Simulation summary

## V2Mn4GeSi (P4/mmm), P4/mmm order with 33% unlike pairs
PBEsol results
cell volume per atom: 11.3 A^3/atom

## LiSb<sub>3</sub>O<sub>4</sub>Br<sub>2</sub> (Amm2), -2% equibiaxial strain in (100)
r2SCAN results
cell volume per atom: 17.0 A^3/atom

## P<sub>4</sub>Te<sub>3</sub>S<sub>3</sub> (Cm)
rev-vdW-DF2 results
cell volume per atom: 23.3 A^3/atom

## cubic GeTe, at 4 gigapascals
WC results
cell volume per atom: 24.4 A^3/atom
measured: GeTe (Fm-3m) at ambient pressure: volume 26.81 Å³/atom (diffraction)

## Ag<sub>8</sub>Au (I4/mmm)
EAM (force field) results
cell volume per atom: 17.0 A^3/atom

## VBaAs<sub>2</sub>O<sub>8</sub> (C2/m)
r2SCAN results
cell volume per atom: 14.4 A^3/atom
measured: VBaAs2O8 (P21/c): volume 13.99 Å³/atom (diffraction)

## ilmenite CdSnO3 (R-3), R-3 order with 25% unlike pairs
SevenNet-l3i5 (machine-learned potential) results
cell volume per atom: 13.6 A^3/atom

## Sc2Ti6N (Fm-3m), -1.5% uniaxial strain along [001]
CHGNet 0.3.0 (machine-learned potential) results
cell volume per atom: 17.0 A^3/atom

## Cd<sub>3</sub>HgTeSe<sub>3</sub> (R3m)
PBEsol results
cell volume per atom: 29.9 A^3/atom

## NbLu<sub>2</sub>LaO<sub>7</sub> (Cmcm)
r2SCAN results
cell volume per atom: 13.3 A^3/atom

## In3AlP2As2 (P3m1)
optB86b-vdW results
cell volume per atom: 25.9 A^3/atom

## In<sub>2</sub>Ag<sub>2</sub>MgSr (P-3m1), +0.5% equibiaxial strain in (0001)
TM results
cell volume per atom: 24.3 A^3/atom

## Ta2Ti3C2N3 (P3m1)
r2SCAN results
cell volume per atom: 10.6 A^3/atom

## Ni<sub>7</sub>Mo (P-6m2), +0.5% equibiaxial strain in (0001)
HSE06 results
cell volume per atom: 11.0 A^3/atom

## C<sub>7</sub>H<sub>4</sub>BrNO (P2<sub>1</sub>), at 2 gigapascals
rVV10 results
cell volume per atom: 10.3 A^3/atom
measured: C7H4BrNO (P21) at ambient pressure: volume 11.71 Å³/atom (100 K, diffraction)

## Hf<sub>13</sub>Ba<sub>2</sub>O<sub>22</sub> (Cmce)
PET-OMat-S (machine-learned potential) results
cell volume per atom: 13.3 A^3/atom

## RhCoFe<sub>6</sub> (P-4m2)
PBEsol results
cell volume per atom: 11.8 A^3/atom

## Bi<sub>2</sub>NiCoCe (P4/nmm)
PBEsol results
cell volume per atom: 20.4 A^3/atom

## ZnPo (P6<sub>3</sub>mc), +1% equibiaxial strain in (0001)
r2SCAN+SOC results
cell volume per atom: 32.6 A^3/atom
measured: unstrained ZnPo (F-43m): volume 31.39 Å³/atom (diffraction)

## La<sub>4</sub>PTe<sub>3</sub> (Cmmm)
r2SCAN results
cell volume per atom: 32.7 A^3/atom

## Hg<sub>4</sub>Cd<sub>2</sub>S<sub>3</sub>Se<sub>3</sub> (Cm)
PET-MAD-S 1.6 (machine-learned potential) results
cell volume per atom: 27.6 A^3/atom

## Cu<sub>7</sub>Nb (Fm-3m)
MACE-MPA-0 (machine-learned potential) results
cell volume per atom: 13.1 A^3/atom

## AlGaPd<sub>2</sub>Mg<sub>4</sub> (P-62m)
PET-MAD-S 1.6 (machine-learned potential) results
cell volume per atom: 17.8 A^3/atom

## VMnCoPd (Pmmm)
PBEsol results
remark: doubtful
cell volume per atom: 12.1 A^3/atom